Calculated properties

crystal  space group  theory  V/N [Å3/atom]  experiment
wurtz-stannite MgCu₂SiS₄  -  SCAN  18.5  volume 18.83 Å³/atom (293 K, diffraction)
GdAg₂ intermetallic  I4/mmm, tetragonal  DFT-PBEsol  21.0  volume 21.84 Å³/atom (diffraction)